Simulation summary

1. PdIn (No. 221): MACE-MPA-0 (machine-learned potential) G_VRH 23.68 GPa, E_VRH 66.06 GPa, elastic modulus C11 116.9 GPa, elastic modulus C12 98.40 GPa, elastic modulus C44 43.61 GPa, Poisson's ratio νH in the Hill approximation 0.395
2. Ni2CoPd (No. 187): SevenNet-0 (machine-learned potential) elastic modulus C44 48.40 GPa, Poisson's ratio νH in the Hill approximation 0.358, polycrystalline longitudinal sound velocity 5.356 km/s, transverse sound velocity vt of the polycrystalline aggregate 2.518 km/s, elastic Debye temperature θD 366.8 K
3. Hf2ZrGe3N8 (No. 1), using the Hf2ZrSi3N8 cell parameters: PBEsol (remark: doubtful) hole conductivity effective mass (directional harmonic mean) 2.386 m₀
4. Na2Hg2CSe (No. 187): MACE-MPA-0 (machine-learned potential) (remark: without LO-TO splitting) highest phonon wavenumber at q = 0 (without LO–TO splitting) 170 cm-1
5. NbZrCrN3 (No. 107): PBE N(E) within ~0.4 eV of EF 0.405 states/eV per atom
6. TaWS4 (P-6m2): rVV10 lattice parameter along the a axis 3.289 Å, lattice constant c 12.37 Å, density 7.066 g/cm3, mean NN distance 2.469 Å
7. ordered Mg0.5Zn0.5O (No. 12): PBEsol (remark: doubtful: it relaxed to a cell whose proportions differ from the given one's by over 8%) mean atomic volume 9.5 Å3/atom
8. Hf3Ta3C4Ge2 (No. 156): rev-vdW-DF2 N(E) within ~0.4 eV of EF 0.512 states/eV per atom
9. CdMnTe2 (No. 8): PBE+U net magnetization 0.00 μB per atom
10. GeSiCSn (No. 156), +2.4% isotropic strain within the (0001) plane: PBE strain energy per atom 14.15 meV per atom, average of the two in-plane principal stresses (tension taken as positive) 4.727 GPa
11. ordered Sr0.5Ca0.5SnO3 (No. 123): PW91 (remark: doubtful) hole conductivity effective mass (directional harmonic mean) 1.042 m₀
12. V (Im-3m), at 20 GPa: revPBE N(E) within ~0.2 eV of EF 1.648 states/eV per atom, average Fermi velocity 4.216 10⁵ m/s, orientationally averaged unscreened plasma frequency 8.667 eV, ρ × λ (directional average) 3.276 10⁻¹⁶ Ω m²; vs measured: V (Im-3m) at ambient pressure: plasma energy 4.9 eV (295 K, Drude fit)